{"formula": "Sc2GaC MAX phase", "xc": "r²SCAN", "volume per atom [A^3/atom]": 17.2}
{"formula": "TlHoTe4", "sg": "P4/nbm", "xc": "r²SCAN+rVV10", "volume per atom [A^3/atom]": 32.6}
{"formula": "Ta3Al", "sg": "Pm-3n", "xc": "r²SCAN+rVV10", "volume per atom [A^3/atom]": 17.2}
{"formula": "NaSCN", "sg": "Pnma", "xc": "HSE", "volume per atom [A^3/atom]": 19.6, "experiment": "volume 19.36 Å³/atom (diffraction)"}
{"formula": "LiZnN", "sg": "F-43m", "xc": "r²SCANh", "volume per atom [A^3/atom]": 9.5, "experiment": "volume 9.67 Å³/atom (diffraction)"}
{"formula": "KAg7Al8O16", "sg": "P-6m2", "xc": "HSE", "volume per atom [A^3/atom]": 11.2}
{"formula": "SrSn2O3", "sg": "Pcca", "xc": "r²SCAN+rVV10", "volume per atom [A^3/atom]": 22.5}
{"formula": "Hf3Se2", "sg": "P63/mmc", "xc": "r²SCAN+D4", "volume per atom [A^3/atom]": 20.1}
{"formula": "AgCdAlTe3", "sg": "I-42d", "xc": "r²SCAN+rVV10", "volume per atom [A^3/atom]": 31.6}
{"formula": "Ba8In8O19", "sg": "Cm", "xc": "HSE", "volume per atom [A^3/atom]": 17.3}
{"formula": "Er2Zr3Sn4", "sg": "P21/c", "xc": "r²SCAN", "volume per atom [A^3/atom]": 24.4}
{"formula": "La7Cu16FeO32", "sg": "C2", "xc": "r²SCANh", "volume per atom [A^3/atom]": 11.7}
{"formula": "Ho4Pd3AgAs4", "sg": "Pm", "xc": "r²SCAN", "volume per atom [A^3/atom]": 19.3}
{"formula": "FeIr4", "sg": "I4/m", "xc": "r²SCAN", "volume per atom [A^3/atom]": 13.9}
{"formula": "BaPtSi2", "sg": "Pmmn", "xc": "r²SCAN", "volume per atom [A^3/atom]": 22.6}
{"formula": "Ba4CoO6", "sg": "R-3c", "xc": "r²SCAN", "volume per atom [A^3/atom]": 16.7}